| formula | symmetry | case | measured | theory | remark | result |
|---|---|---|---|---|---|---|
| BaHBrCl | #6 | - | - | optB88-vdW | - | average volume per atom 28 Å³/atom |
| NiPt3 | Pmmm | - | - | r²SCAN | - | average volume per atom 14 Å³/atom |
| ordered Si0.5Ge0.125Sn0.375 | #3 | uniaxial [001] strain of +2.4% | - | r²SCAN | - | lowest optical phonon frequency at Γ (imaginary shown as negative) 61.37 cm-1 |
| Sr2TlIO6 | #146 | - | - | GGA-PBEsol | - | effective mass of electrons 0.98 m0 |
| Co4Cu5 | #139 | - | - | GGA-PBEsol | without LO-TO splitting | ω_max(Γ) 263 cm-1 |
| AuNiSb | F-43m | - | - | DFT-LDA | - | ΔH_f -0.1 eV atom⁻¹ |
| Mg2SeS | P-4m2 | 2 + 2 superlattice | - | GGA-PBEsol | - | average κ_L at 300 K 11.24 W/mK; κ_L (⊥ c, 300 K) 12.87 W/mK; lattice thermal conductivity in the c direction at 300 K 7.978 W/mK; isotropic average of the lattice thermal conductivity tensor at 300 K in the absence of isotopic disorder 11.72 W/mK |
| GeO2 | Ima2 | +1% uniaxial strain along [100] | unstrained GeO2 (P42/mnm): volume 9.23 Å³/atom (diffraction) | r²SCAN | - | average volume per atom 19 Å³/atom |